First-principles data

[r2SCAN] Hf3ZrCN3 (R3m) (remark: doubtful: it includes the strain energy of another functional's geometry): formation energy = -1.8 eV per atom
[PBEsol] hafnium titanate (I41/a, No. 88): formation energy = -3.4 eV per atom; vs experiment: HfTiO4 (orthorhombic alpha-PbO2 type, disordered, Pbcn): formation enthalpy = -2034 kJ/mol (powder, 298 K, oxide-melt solution calorimetry with tabulated oxide enthalpies)
[PBE] Li6In5Al (P3m1, No. 156): volume = 20 Å³ per atom
[PBEsol] ScInAl2O6 (R3, No. 146), ε_biax = -3% in the (0001) plane: electron effective mass = 0.44 electron masses
[PBEsol] YInGa2Al2P6 (Cm, No. 8): mean distance from the P site to its first shell of neighbours = 2.437 Å
[LDA] Hg6Si2O7, two-dimensional crystal, +2.4% uniaxial strain along the shortest lattice vector: ionization energy = 5.0 eV
[PET-OMAD-S+D3(BJ) (machine-learned potential)] lanthanum yttrium oxide (P3m1, No. 156), -0.75% uniaxial strain parallel to [0001] (remark: without LO-TO splitting): highest zone-center phonon = 464 cm⁻¹
[MACE-MPA-0 (machine-learned potential)] LaIn2Sn (P4/mmm, No. 123), ε_biax = +1.5% in the (110) plane: volume = 28 Å³ per atom
[LDA] Al5B2N7 (R3m) (remark: doubtful: it includes the strain energy of another functional's geometry): formation energy = -1.5 eV per atom
[rev-vdW-DF2] Ga4NP3 (P-4m2, No. 115): electron effective mass = 0.07 electron masses
[PBEsol] InGaO3 (R-3), -0.8% uniaxial strain along [1-100]: electron effective mass = 0.17 electron masses
[MACE-MPA-0+D3(BJ) (machine-learned potential)] Mg3Zn2O5 (R-3m, No. 166), ε_biax = -1.5% in the (0001) plane: volume = 9 Å³ per atom